DFT results

Formula	Symmetry	Case	Functional	Average volume per atom [Å³/atom]	experiment
hexagonal CsBaYCl₆	P6̄	-	r2SCANh	28	-
tetragonal Sr₂GaTaO₆	I4/m	-	PBE	13	volume = 12.27 Å³/atom (298 K, diffraction)
monoclinic Sm(OH)F₂·H₂O	Cm	-	vdW-DF-cx	11	-
Bi2U2Ta2O13	P1	-	r2SCAN	12	-
Re2RuB2	P63/mmc	no spin	r2SCAN	11	-
tetragonal SrPd₃P	P4/nmm	-	r2SCAN	19	-
tetragonal Pt₂SBr₂	I4̄m2	-	HSE06+D3	22	-
TlBiOF2	Pm	-	r2SCAN	19	-
hexagonal Be₃Mo₄S₁₁	P6̄	-	r2SCAN+rVV10	19	-
tetragonal Li₂SrCrO₄	I4̄2m	-	r2SCAN+U	12	-
monoclinic NaCa₂IO₆	P2₁/c	-	r2SCAN	13	-
rhombohedral MgTiN₂	R3̄m	-	rev-vdW-DF2	10	-
trigonal EuCd₂P₂	P3̄m1	-	r2SCAN	23	-
rhombohedral KNb(BO₃)₂	R3̄m	-	r2SCAN	13	-
cubic VFeCoBe	F4̄3m	-	r2SCAN	10	-
cubic HfTaW₄	F4̄3m	-	r2SCAN	18	-